Calculated properties

## trigonal Co₂Mn in No. 164, (0001) surface, 11.9 Å slab
GGA-PBE results
remark: doubtful
work function: 4.53 eV

## monoclinic Ge₂Pb₂S₂SeTe₃ in No. 8
optB88-vdW results
remark: doubtful: it includes the strain energy of another functional's geometry
energy of mixing from Pb2Ge2Se3Te3 and Pb2Ge2S3Te3 in the Cm structure: 8.339 meV/atom

## monoclinic C₃Nb₄Ta₂ in No. 12, (100) surface, 8.1 Å slab
GGA-PBE results
mean distance to the nearest neighbour: 2.149 Å
distance between the film's outermost nuclei: 6.743 Å
shortest distance between two atoms: 2.096 Å

## K2NiF4-type Ba₂O₄Zr
MACE-MPA-0 (machine-learned potential) results
volume: 17.6 Å³/atom
experiment: volume = 17.16 Å³/atom (diffraction)